When ZrV$_{3}$O$_{8}$ in No. 8 is calculated with PBEsol, the magnetic moment is 0.25 μ_B/atom.
When La$_{2}$RuAlO$_{6}$ in No. 148 is calculated with MACE-MPA-0 (machine-learned potential) (remark: without LO-TO splitting), the ω$_{max}$(Γ) is 614 cm⁻¹.
We ran PBEsol on LiGa$_{2}$PSe$_{2}$ in No. 119 (remark: without LO-TO splitting) and found that its ω$_{max}$(Γ) is 394 cm⁻¹.
We ran HSE06+D3 on GeF$_{4}$ in No. 15 and found that its calculated E$_{g}$^dir is 8.343 eV.
When Rb$_{3}$SbO$_{4}$ in No. 44 (at the lattice parameters of Cs$_{3}$SbO$_{4}$) is calculated with SCAN (remark: doubtful), the reciprocal of the direction-averaged inverse hole effective mass is 4.548 mₑ.
We ran r2SCAN on InTe-I and found that its median optical transition energy E$_{med}$ is 3.224 eV.
We ran r2SCAN on Ta$_{7}$Cu$_{6}$ in No. 166 and found that its crystallographic density D$_{x}$ is 14.09 g/cc, its average distance from each atom to its closest neighbor is 2.577 Å, its lattice parameter a is 4.961 Å, its lattice parameter c is 27.34 Å and its mean distance d$_{avg}$ of the 12 nearest atoms from the Cu site is 2.713 Å.
We ran optB88-vdW on P in No. 71 (P = 4 GPa) and found that its atomic volume is 15.5 A^3/atom. Experimentally, P (Cmce) at ambient pressure has a volume of 19.03 Å³/atom (293 K, diffraction).
When Co5Ni3Pt2 in Amm2 is calculated with HSE06 (remark: doubtful: it includes the strain energy of another functional's geometry), the formation energy is -0.18 eV atom⁻¹.
When FeCo$_{2}$PtN in No. 123 ((001) plane strained biaxially by -2%) is calculated with TPSS, the average DOS within approximately ±0.2 eV of the Fermi level is 1.143 states/eV per atom, the spin polarization ratio near the Fermi energy is -34.28 % and the largest atomic spin magnetic moment is 1.345 Bohr magnetons.
When W$_{2}$CoPd$_{4}$Cu in No. 123 is calculated with r2SCAN, the atomic volume is 14.2 A^3/atom.
When BeMnTe$_{2}$ in No. 122 is calculated with HSE06, the calculated E$_{g}$^dir is 2.882 eV, the reciprocal of the direction-averaged inverse hole effective mass is 0.431 mₑ, the largest atomic spin magnetic moment is 4.453 Bohr magnetons and the median optical transition energy E$_{med}$ is 5.875 eV.